optB88-vdW run on Sn3SiGe4 [P3m1] finished: mean atomic volume = 28.4 Å³/atom
MACE-MPA-0 (machine-learned potential) run on tetragonal SrFe₂PbO₆ (strontium iron lead oxide) [P4/mmm, No. 123], under an applied pressure of 2 GPa finished: mean atomic volume = 12.1 Å³/atom
MACE-MPA-0 (machine-learned potential) run on rhombohedral Sb, under biaxial strain of +1% in the (0001) plane finished: mean atomic volume = 32.6 Å³/atom [expt.: unstrained Sb (R-3m): volume 29.99 Å³/atom (78 K, diffraction)]
EAM (force field) run on FeCo2Ni [P4/mmm], +1% biaxial strain in the (100) plane finished: mean atomic volume = 11.2 Å³/atom
PBE run on orthorhombic Cd₂HgS₃ (cadmium mercury sulfide) [Imm2, No. 44], under biaxial strain of -2.25% in the (001) plane finished: mean atomic volume = 26.2 Å³/atom
CHGNet 0.3.0 (machine-learned potential) run on rhombohedral Li₂TaNbO₆ (lithium tantalum niobium oxide) [R3, No. 146], under biaxial strain of +3% in the (0001) plane finished: mean atomic volume = 11.5 Å³/atom
PBEsol run on orthorhombic CsLuZr₂O₆ (cesium lutetium zirconium oxide) [Amm2, No. 38], under an applied pressure of 1.5 GPa finished: mean atomic volume = 14.3 Å³/atom
PBEsol run on tetragonal Hf₂Fe₄SnC (hafnium iron tin carbide) [P4/mmm, No. 123] finished: mean atomic volume = 12.7 Å³/atom
PBEsol run on Lu2ScAlO6 [I4/m], at 3 GPa finished: mean atomic volume = 10.7 Å³/atom
PBE run on monoclinic K-Bi compound K₃Bi₂ [C2/c, No. 15] finished: mean atomic volume = 43.4 Å³/atom
r2SCAN+D3(BJ) run on trigonal Al₃B₅N₈ [P3m1, No. 156], under an applied pressure of 1 GPa finished: mean atomic volume = 9.8 Å³/atom
EAM (force field) run on trigonal Ni-Al compound NiAl [P3̄m1, No. 164] (remark: doubtful: it relaxed to a cell whose proportions differ from the given one's by over 8%) finished: mean atomic volume = 13.7 Å³/atom [expt.: NiAl (Pm-3m): volume 11.96 Å³/atom (diffraction)]